compound  symmetry  system  experiment  functional  remark  result
rhombohedral Al2GaIn2N5  R3m, no. 160  ε_biax = -1.2% in the (0001) plane  -  PET-OMAD-S+D3(BJ) (machine-learned potential)  -  atomic volume 12.2 Å^3/atom
CdMnO2  R-3m  +2.4% biaxial strain in the (0001) plane, other dimensions held  -  r2SCAN meta-GGA  -  net spin moment 1.25 μ_B/atom
trigonal ordered ZrS0.5Se1.5  P3m1, no. 156  keeping the Sn2SSe3 lattice  -  PBE+D3(BJ)  -  Hill shear modulus 23.93 GPa; Young's modulus E in the Hill approximation 57.07 GPa; second-order elastic constant C11 104.2 GPa; second-order elastic constant C12 17.65 GPa; second-order elastic constant C13 7.28 GPa
rhombohedral NiPt  R-3m, no. 166  -  -  EAM (force field)  -  atomic volume 13.0 Å^3/atom
Cl4HgSn  -  atomically thin sheet  -  r2SCAN meta-GGA  -  computed minimum direct band gap 2.450 eV
Cr2ZrO5  Cmcm  -  -  r2SCAN meta-GGA  -  net spin moment 0.75 μ_B/atom
hexagonal Hf5N6Zr  P-62m, no. 189  -  -  WC  -  N(E) within ~0.4 eV of E_F 0.265 states/eV per atom
cubic NbRu2Ti  Fm-3m, no. 225  -  -  DFT (PBEsol)  without LO-TO splitting  ω_max(Γ) 216 cm-1
ZrHfO4  I-4m2  -  -  GW (G0W0 from PBE)  -  computed band-gap energy 5.90 eV
hexagonal diamond Si  P63/mmc  +4.5% biaxial strain in the (0001) plane  unstrained Si (4-layer polytype, P63/mmc): highest zone-centre phonon 516 cm⁻¹ (powder, Raman at room temperature)  DFT (PBEsol)  without LO-TO splitting  ω_max(Γ) 483 cm-1
monoclinic Al2GaN4Y  C2/m, no. 12  under uniaxial strain of -1% in the [100] direction  -  r2SCAN meta-GGA  -  distance from aluminum to the furthest atom in its first coordination sphere 2.294 Å; average transverse strain 0.268 %
CdCl4Mn  -  atomically thin sheet, biaxially strained in plane by +3.6%  -  DFT (PBEsol)  -  maximum atom-resolved spin moment 4.341 μB; strain energy 11.56 meV/atom; avg. in-plane σ_2D (tension > 0) 1.406 N/m
ThBiTe  P4/nmm  -  -  DFT (PBEsol)  -  second-order elastic constant C33 124.1 GPa; second-order elastic constant C44 27.98 GPa; Poisson's ratio (Hill) 0.320; speed of sound (longitudinal, polycrystalline) 3.315 km/s; polycrystalline transverse sound velocity 1.707 km/s; θ_D from the mean sound velocity 182.9 K
rhombohedral AlRh4SbZr2  R-3m, no. 166  -  -  r2SCAN meta-GGA  -  atomic volume 16.5 Å^3/atom
tetragonal BaO6SrTiZr  P4/nmm, no. 129  -  -  r2SCAN meta-GGA  -  atomic volume 13.4 Å^3/atom
CsKH6SnO6  R3  +1% biaxial strain in the (0001) plane  -  DFT (PBE)  -  strain energy 0.027 meV/atom; mean in-plane stress σ_∥ (positive = tensile) 0.133 GPa
SnSi11  P3m1  -  -  rev-vdW-DF2  doubtful  N(E) within ~0.4 eV of E_F 0.073 states/eV per atom
germanium diselenide  -  atomically thin sheet, biaxially strained in plane by +0.8%  -  DFT (PBEsol)  -  average nearest-neighbor distance 2.561 Å; thickness excluding van der Waals radii 3.009 Å; shortest Se–X distance (X in the first shell) 2.561 Å; distance from selenium to the furthest atom in its first coordination sphere 2.561 Å
rutile-type copper(II) fluoride  P4_2/mnm, no. 136  -  CuF2 (P21/c): density 4.85 g/cm³  DFT (PBEsol)  -  lattice parameter a 4.673 Å; c-axis length 3.111 Å; crystal density 4.964 g/cc; average nearest-neighbor distance 2.013 Å
Al3GaIn2S9  -  atomically thin sheet  -  DFT (PBE)  doubtful  ionization potential (IP) 7.29 eV
tetragonal MgO2Sn  P4mm, no. 99  -  -  DFT-LDA  -  atomic volume 15.2 Å^3/atom
HfZr2NbO8  P-4m2  -  -  DFT (PBEsol)  -  E_f -3.29 eV per atom
cubic AlBLa3  Pm-3m, no. 221  -  -  DFT (PBE)  -  atomic volume 29.6 Å^3/atom
coloradoite (mercury telluride)  -  -  bulk modulus 43.7 GPa (single crystal, 290 K, from measured single-crystal stiffnesses)  DFT (PBE)  -  bulk modulus B 35 GPa